formula & space group & case & functional & remark & result & expt. \\
\hline
KEuGeS$_{4}$ & #4 & - & B3LYP & - & volume 28 Å³/atom & volume 25.33 Å³/atom (167 K, diffraction) \\
PdPb$_{2}$ & #140 & - & r²SCAN, corrected for spin-orbit coupling & - & formation energy -0.2 eV/atom & - \\
beta-pyrochlore CsOs$_{2}$O$_{6}$ & - & - & r²SCAN0 & - & lattice constant a 10.099 Å & a = 10.149 Å (β-pyrochlore) \\
B11 TiAu & P4/nmm & - & rVV10 & - & volume 17 Å³/atom & TiAu (Pm-3m): volume 17.23 Å³/atom (diffraction) \\
hcp cadmium & - & - & r²SCAN+D3 & - & elastic constant C33 47.9 GPa; elastic constant C44 20.0 GPa; elastic constant C66 43.2 GPa & C33 51.3 GPa (hcp, single crystal), C44 20.25 GPa (hcp, single crystal, 300 K, adiabatic), C66 37.5 GPa (hexagonal, single crystal, 298 K) \\
Mn3O4 & I41/amd & on the r2SCAN+U structure & PBE0 & - & theoretical band gap 3.5 eV & - \\
barite-type strontium sulfate & - & - & r²SCANh & - & volume 13 Å³/atom & volume 12.78 Å³/atom (diffraction) \\
AlB2-type TiB2 & P6/mmm & - & DFT (PBEsol) & - & lattice constant a 3.017 Å; lattice constant c 3.185 Å & a = 3.03, c = 3.23 Å (AlB2 type) \\
black orthorhombic cesium lead iodide & - & cell and ions relaxed in r2SCAN+rVV10 & HISS & - & theoretical band gap 2.5 eV & - \\
LaV$_{2}$Al$_{20}$ & #227 & - & PBE+D3 & - & longitudinal speed of sound 7.34 km/s; transverse speed of sound 4.40 km/s; Debye temperature 572 K & Debye temperature 430 K (CeCr2Al20-type cubic, powder, calorimetric, heat capacity) \\
EuPd$_{2}$Si$_{2}$ & #139 & - & rVV10 & - & volume 18 Å³/atom & - \\
NaCeP$_{2}$Se$_{6}$ & #14 & - & r²SCAN0 & - & volume 26 Å³/atom & volume 25.52 Å³/atom (293 K, diffraction) \\
rock-salt calcium telluride & #225 & - & rev-vdW-DF2 & - & formation energy -1.7 eV/atom & formation enthalpy -63 kcal/mol \\
LaNi$_{12}$B$_{6}$ & #36 & - & PBE+D3 & - & volume 10 Å³/atom & volume 10.37 Å³/atom (diffraction) \\
wulfenite (lead molybdate) & - & - & r²SCAN, Reuss's bound at 300 K & - & bulk modulus 70 GPa & bulk modulus 64 GPa (scheelite type, 298 K, K' fixed at 4) \\
barium magnesium niobate & #164 & - & PBE+D3 & - & lattice constant a 5.781 Å; lattice constant c 7.095 Å & a = 5.77, c = 7.08 Å (hexagonal perovskite, ceramic, X-ray diffraction) \\
orthorhombic strontium hafnate & #62 & - & HSE06+D3 & - & volume 13 Å³/atom & - \\
cobalt(II,III) oxide & #227 & - & optB88-vdW & in its own antiferromagnetic order & magnetic moment 0.0 μB/atom & - \\
Na2O2 & P-62m & - & PET-MAD (a learned potential that was trained on r²SCAN), at its own relaxed structure and not DFT's & - & volume 12 Å³/atom & volume 12.48 Å³/atom (diffraction) \\
CsGdCdSe$_{3}$ & #63 & - & HSE06+D3 & - & spin moment of Gd 7.01 μB & - \\
brownmillerite dicalcium ferrite & - & - & vdW-DF3-opt2 & - & elastic constant C33 199 GPa; elastic constant C44 59.6 GPa; elastic constant C66 57.2 GPa & - \\
indium phosphide & - & - & vdW-DF-cx & - & lattice constant a 5.894 Å & a = 5.87 Å (300 K) \\
Cd2Re2O7 & Fd-3m & - & vdW-DF2 & - & formation energy -1.7 eV/atom & - \\
szomolnokite (FeSO4·H2O) & C2/c & - & r²SCAN+U, Reuss's bound at 300 K & - & bulk modulus 45 GPa & bulk modulus 45.2 GPa (high-pressure XRD) \\